With PBEsol0, we obtain for In2AlAs2Bi (Cm) (on the lattice of In2AlAs2Sb) a calculated smallest direct gap of 0.655 eV.
With HISS, we obtain for rhombohedral InGa3P4 (No. 160) a calculated smallest direct gap of 2.288 eV.
Calculations on rhombohedral MgPb3SnS5 (No. 160) (uniaxially strained by -2.4% along [0001]) with TASK yield a calculated smallest direct gap of 1.202 eV.
With r²SCAN, we obtain for ZnN6 (C2) (-0.8% biaxial strain in the (001) plane) a calculated smallest direct gap of 3.930 eV.
With DD-RSH-CAM, we obtain for Mg2Zn3CdS2Se4 (P1) a calculated smallest direct gap of 3.517 eV.
Calculations on orthorhombic InVO4 (No. 30) (constrained to the InNbO4 lattice) with DD-PBE0 yield a calculated smallest direct gap of 3.635 eV.
Calculations on tetragonal BeZn3Te4 (No. 115) (+2.4% biaxial strain parallel to (100)) with LDA yield a calculated smallest direct gap of 1.365 eV.
Calculations on Ag2InGaSe2Te2 (C2) with PBEsol+D3(BJ) yield a calculated smallest direct gap of 0.167 eV.
With HSE06, we obtain for GaPO2S2 (P1) a calculated smallest direct gap of 4.753 eV.
With GW (G0W0@r²SCAN), we obtain for rhombohedral SbRhF6 (No. 148) a calculated smallest direct gap of 3.762 eV.
Calculations on double perovskite NaLa2TaO6 (-2.4% biaxial strain parallel to (010)) with HSE06 yield a calculated smallest direct gap of 5.828 eV, a total energy per atom referenced to zero strain of 8.739 meV per atom and a direction-averaged in-plane stress σip (positive for tension) of -4.364 GPa.
Experimentally, GaTe0.5Se0.5 (alloy, monoclinic, C2/m) has a band gap of 1.8 eV (nanostructure, photoluminescence). Calculations on hexagonal Ga2TeSe (No. 187) (+2.4% axial strain along [11-20] at fixed cross-section) with GW (G0W0@r²SCAN) yield a calculated smallest direct gap of 1.071 eV.